Computed values

Within HSE06, beta-PbO in Pbcm is found to have a theoretical min. direct gap of 3.26 eV and a theoretical SOC-corrected band gap of 2.85 eV. When PbO (Pbcm) is measured, the band gap is 2.7 eV (orthorhombic, indirect). When PbO (P4/nmm) is measured, the smallest direct gap is 2.84 eV (300 K, optical absorption).

Within PBEsol, orthorhombic TaW2B4 in Immm, #71 is found to have a theoretical Eg of 0.0 eV.

Within r²SCAN+rVV10, harmonic, cubic Ni4HgSb12 in Im-3, #204 is found to have a r2SCAN frequency of the lowest optical mode at Γ (negative values denote imaginary frequencies) of 48 cm^-1, a max. phonon frequency at q = 0 (r2SCAN, without NAC) of 218 cm^-1, a lowest phonon frequency at cell-doubling wave vectors from r2SCAN (negative values denote imaginary modes) of 38 cm^-1, a wavenumber of the largest imaginary mode at the r²SCAN level (written as negative, 0 if absent) of 0 cm^-1, a max. phonon freq. (r2SCAN) of 220 cm^-1 and an avg. phonon freq. (DFT, r2SCAN) of 129 cm^-1.

The Cu interstitial in hexagonal MgTa2N3 in P6_3/mcm, #193 was studied in the study of a defect (r²SCAN, against HSE06's band edges), where its defect formation energy (DFE) with EF at the center of the band gap, under defect-favoring growth conditions equals 8.33 eV and its interstitial formation energy at mid-gap (elemental reference) equals 8.33 eV.

Within DD-r²SCANH with spin-orbit coupling, orthorhombic BaGa2B2O7 in Cmcm, #63 is found to have a theoretical Eg of 7.9 eV.

Within HSE06, cubic Pb3GeSe4 in Pm-3m, #221 is found to have a theoretical min. direct gap of 0.24 eV and a theoretical SOC-corrected band gap of 0.00 eV.

hexagonal In2TeSe in P-6m2, #187 was studied in HSE06+D3, where its theoretical Eg equals 0.7 eV.

Within r²SCAN+rVV10, cubic Ba6ZrS8 (100) in Fm-3m, #225 is found to have a specific surface energy of 0.5 J/m².

Within r²SCAN, orthorhombic Ti3NiC (010) in Cmcm, #63 (spin polarization neglected) is found to have an electron work function of 3.9 eV.

Within r²SCAN, orthorhombic Ni3RuGe2 in Pmc2_1, #26 is found to have a rigidity modulus of 63 GPa and an elastic modulus of 171 GPa.

Within r²SCAN, tetragonal Nb4CuSi (112) in P4/mcc, #124 is found to have an electron work function of 4.0 eV.

CaMgS2 in R-3m was studied in DD-RSH-CAM, where its theoretical Eg equals 4.5 eV.

Within r²SCAN, monoclinic Mn3As2 (20-1) in C2/m, #12 is found to have an electron work function of 3.9 eV.

orthorhombic TiPtZn2 (010) in Cmcm, #63 was studied in r²SCAN, where its electron work function equals 4.3 eV.

Within r²SCAN, interstitial C in ScSi3 in Cmcm (remark: with one Si atom pushed out of its site) is found to have a volume change on inserting one C atom of 0.0 Å³.

monoclinic Pb3WO6 in P2_1/c, #14 was studied in HSE06+D3, where its total magnetic moment per atom equals 0.0 Bohr magnetons per atom.